DFT results

According to PET-OMat-S (machine-learned potential), HfZn3 (Pm-3m) has a VRH shear modulus G of 20.06 GPa, a Young's modulus E in the Hill approximation of 56.40 GPa, an elastic stiffness c11 of 100.6 GPa, an elastic stiffness c12 of 98.85 GPa, an elastic stiffness c44 of 62.64 GPa and a ν (Hill average) of 0.406.
According to optB88-vdW, Co2FeHf3Pt6 (#12) has a calculated E_gap of 0.00 eV.
According to SevenNet-0+D3(BJ) (machine-learned potential), O3SbSc (#12) (remark: without LO-TO splitting) has a maximum zone-center phonon frequency (no LO-TO splitting) of 557 cm^-1.
At the DFT-PBEsol level, AlCoRu (#63) (ε_biax = +1.6% in the (001) plane, all other strains zero) shows a density of states within about 0.2 eV of the Fermi energy of 0.905 states/eV per atom, a spin polarisation of the electronic states near the Fermi level of -19.15 %, a largest single-site spin moment (m_max) of 1.623 Bohr magnetons, a strain energy E_s of 9.206 meV per atom and an average in-plane normal stress (+ tensile, − compressive) of 7.073 GPa.
At the hybrid DFT (HSE06) level, Y3GaO6 (Cmc21) shows a cell volume per atom of 13.2 Å3/atom.
Experimentally, BeSe (F-43m) has a highest zone-centre phonon of 501 cm⁻¹ (film, Raman scattering). At the hybrid DFT (HSE06) level, zinc-blende BeSe (-2.4% biaxial strain parallel to (111)) (remark: without LO-TO splitting) shows a maximum zone-center phonon frequency (no LO-TO splitting) of 548 cm^-1.
According to PET-MAD-S 1.6 (machine-learned potential), N2SnZn (#160) has a ΔE_f of -0.02 eV/atom.
At the DFT-PBEsol level, AlAs2Ga2InSb2 (#6) shows an incompressibility of 56 GPa.